With r²SCAN+rVV10, we obtain for indium monoselenide [C2/m] a volumetric mass density of 5.52 g/cm³, an E_compound − E_competing phases of 27 meV/atom and an E_coh of 3.30 eV/atom. Experimentally, InSe (rhombohedral, R3m) has a density of 5.53 g/cm³.
Calculations on hexagonal bismuth(III) phosphate [P3₁21] with G0W0 with spin-orbit coupling yield a calculated band-gap energy of 5.94 eV. When BiPO4 (P21/c) is measured, the band gap is 4.49 eV (powder, diffuse reflectance).
Calculations on lithium beryllium carbide (Li₂BeC) [P3m1] with DFT (r2SCAN) yield a volume of 10.3 Å^3/atom.
Calculations on rubidium magnesium arsenide (RbMgAs) [P4/nmm] with r²SCAN+rVV10 yield a calculated Kane energy EP of the lowest direct interband transition of 5.91 eV and a calculated energy of the absorption threshold above the fundamental gap of 0.14 eV.
With DFT (r2SCAN), we obtain for calcium magnesium antimonide (CaMg₂Sb₂) [P3̄m1] a calculated Kane energy EP of the lowest direct interband transition of 0.00 eV.
With isotropic Eliashberg theory in PBEsol, we obtain for beta′-AgZn [Pm3̄m] a superconducting critical temperature Tc from the isotropic Eliashberg equations of 0.0 K.
Calculations on lanthanum copper beryllium silicide (LaCu₃BeSi) [P6̄m2] with DFT (PBEsol) yield a calculated band-gap energy of 0.00 eV.
Calculations on ordered Mg₀.₅Zn₀.₅O [Pmc2₁] (temperature: 300, bands: hse06, carriers: holes, doping: 19) with strained cells' stresses (r²SCAN) yield a longitudinal elastic stiffness given to AMSET of 198 GPa.
Calculations on thallium palladium sulfide (TlPd₂S₃) [R3̄m] with DFT (r2SCAN) yield an electronic contribution to the dielectric constant of 12.64, a frequency of the lowest Γ-point optical mode of 38 cm⁻¹ and a highest Γ-point phonon frequency including LO–TO splitting of 333 cm⁻¹.
With hybrid DFT (HSE06), we obtain for NaYO2 [P63/mmc] a calculated Eg (direct) of 5.69 eV.
Calculations on WCoP2 [P63/mmc] with PBEsol with the coupling to phonons yield a Sommerfeld constant γ of 6.38 mJ/(mol K²).
With r²SCAN+rVV10, we obtain for KScO2 [R-3m] a calculated Eg (direct) of 4.64 eV.
With a learned potential, on a structure that the potential relaxed and DFT didn't, we obtain for Li2YPd2Be3 [R-3m] a MLIP-relaxed volume (no DFT relaxation) of 13.94 Å^3/atom, a MLIP formation energy (MLIP-relaxed structure, no DFT relaxation) of -0.309 eV/atom and an energy relative to competing phases from a machine-learning potential, on a geometry optimized with the potential but not with DFT of 134 meV/atom.
Calculations on KFe₂AsSe [Amm2] with DFT (r2SCAN) yield an electron DOS mass of 1.30 m₀, an electron effective mass in the lightest direction of 1.21 m₀, a maximum directional electron effective mass of 1.67 m₀, an interband spacing to the next-higher band at the electron band edge of 0.20 eV, a hole density-of-states effective mass of 14.39 m₀ and a mh* along the lightest direction of 6.43 m₀.
With HSE06+D3, we obtain for Te₃SeO₈ [P2₁] a formation energy of -0.91 eV/atom.
Calculations on rubidium silver palladium oxide (Rb₃AgPdO₄) [Cmcm] with DFT (r2SCAN) yield a formation energy of -1.02 eV/atom.
Calculations on HgCd2S3 [P3m1] with hybrid DFT (HSE06) yield a calculated band-gap energy of 1.34 eV.
With r²SCAN+rVV10, we obtain for NaInGeTe4 [I-4] a calculated Kane energy EP of the lowest direct interband transition of 0.06 eV.
Calculations on intermetallic ZrNi₃ [P6₃/mmc] with DFT (r2SCAN) yield an rms group velocity of electrons at the Fermi energy of 4.19 10⁵ m/s.
Calculations on calcium cadmium hydride (Ca₄Cd₃H) [I4̄m2] with DFT (r2SCAN) yield a volumetric mass density of 4.01 g/cm³ and an E_coh of 2.10 eV/atom.
With hybrid DFT (HSE06), we obtain for CaGa₂As₂O₇ [R32] a volume of 15.4 Å^3/atom.
With DFT (r2SCAN), we obtain for elpasolite K2NaScF6 [Fm-3m] a magnetization M of 0.00 Bohr magnetons per atom.
Calculations on K2S [Fm-3m] with hybrid DFT (HSE06) yield a calculated band-gap energy of 3.36 eV.
With PBEsol with the coupling to phonons, we obtain for lithium germanide (Li₃Ge) [Fm3̄m] a Sommerfeld constant γ of 4.46 mJ/(mol K²).